Calculated properties

Within r²SCAN+U, MgNiF6 (R-3) is found to have a cell volume per atom of 11 Å^3/atom.

ScAlCO (R-3m, No. 166) was studied in DFT (r2SCAN), where its cell volume per atom equals 12 Å^3/atom. As measured, it has a volume of 11.55 Å³/atom (293 K, diffraction).

Sc5Se5S2 (C2/m, No. 12) was studied in DFT (r2SCAN), where its cell volume per atom equals 21 Å^3/atom.

CaGa6Te10 (C2, No. 5) was studied in r²SCAN+rVV10, where its cell volume per atom equals 32 Å^3/atom.

Zn3V2O8 (Cmce) was studied in r²SCAN0, where its cell volume per atom equals 11 Å^3/atom.

AuS (C2/m, No. 12) was studied in optB86b-vdW, where its cell volume per atom equals 21 Å^3/atom.

Within DFT (r2SCAN), Mo5SiB2 (I4/mcm) is found to have a cell volume per atom of 13 Å^3/atom. In the lab, it shows a volume of 12.47 Å³/atom (diffraction).

Within DFT (r2SCAN), HfZr2C (R-3m, No. 166) is found to have a cell volume per atom of 19 Å^3/atom.

Within DFT (r2SCAN), Ta3GeC (Cmcm, No. 63) is found to have a cell volume per atom of 15 Å^3/atom.

Within rev-vdW-DF2, Ca2As (R-3m, No. 166) is found to have a cell volume per atom of 35 Å^3/atom.

Within r²SCAN+U, BaFe(PO4)F2 (P2_1/c, No. 14) is found to have a cell volume per atom of 13 Å^3/atom.

YBiTe3 (R3m, No. 160) was studied in HSE06+D3, where its cell volume per atom equals 32 Å^3/atom.

Within hybrid DFT (HSE06), Cd3ZnSe4 (P-43m, No. 215) is found to have a cell volume per atom of 27 Å^3/atom.

Within DFT (r2SCAN), Fe6Ge5 (C2/m) is found to have a cell volume per atom of 13 Å^3/atom.

CdNiP2O7 (C2, No. 5) was studied in r²SCAN+U, where its cell volume per atom equals 11 Å^3/atom.

Within r²SCAN+rVV10, pyrochlore La2Hf2O7 is found to have a cell volume per atom of 14 Å^3/atom.

Within DFT (r2SCAN), DyFe4Si2 (Pnnm) is found to have a cell volume per atom of 14 Å^3/atom.

Within r²SCAN+D4, Nb2PS10 (P2_12_12, No. 18) is found to have a cell volume per atom of 25 Å^3/atom. Measurements on Nb2PS10 (P21212) find a volume of 24.67 Å³/atom (293 K, diffraction).

Within r²SCAN+rVV10, hcp Sc (P6_3/mmc, No. 194) is found to have a cell volume per atom of 25 Å^3/atom. Experiment gives it a volume of 24.81 Å³/atom (diffraction).

Bi4Te5S (R-3m, No. 166) was studied in HSE06+D3, where its cell volume per atom equals 31 Å^3/atom.

Within DFT (r2SCAN), CaRu2IrB2 (Cmmm, No. 65) is found to have a cell volume per atom of 13 Å^3/atom.

Within DFT (r2SCAN), Y2ZnN (Cmcm, No. 63) is found to have a cell volume per atom of 19 Å^3/atom.

Cs2P2S6 (Immm, No. 71) was studied in rev-vdW-DF2, where its cell volume per atom equals 29 Å^3/atom.

double perovskite Ba2SmSbO6 was studied in r²SCAN+rVV10, where its cell volume per atom equals 15 Å^3/atom. Experiment gives Ba2SmSbO6 (Fm-3m) a volume of 15.37 Å³/atom (diffraction).